Calculated properties

## Sr2CoWO6 (space group Fm-3m), -0.8% biaxial strain in the (001) plane
PET-OMat-S (machine-learned potential) results
volume per atom: 13 Å3/atom
experiment: unstrained Sr2CoWO6 (P21/c): volume = 12.39 Å³/atom (diffraction)

## FeV2TeSe5 (space group Cm), in the FeV2TeS5 lattice
vdW-DF2 results
magnetization M: 0.2 Bohr magnetons per atom

## ordered Al0.5Ga0.5N (space group P3m1), uniaxial [11-20] strain of +1.2%
DFT-PBEsol results
calculated smallest valence-to-conduction band gap at the same k-point: 2.333 eV

## Fe5Co2Ni5 (space group C2/m), +1.12% shear strain between [010] and [001]
HSEsol results
calculated E_g: 0.0 eV

## CsRb3Cd4O2S4 (space group P1)
evGW@r2SCAN results
calculated E_g: 3.2 eV

## Ga8Te3Se (space group Amm2)
DFT-PBEsol results
density of states N(E) averaged over approximately E_F ± 0.4 eV: 0.298 states/eV per atom

## PbSn2HgTe4 (space group Imma), Imma order with 46% unlike pairs
DFT-r2SCAN results
formation energy per atom: -0.3 eV atom⁻¹

## RuNi3Cu4 (space group P-4m2)
DFT-r2SCAN results
calculated E_g: 0.0 eV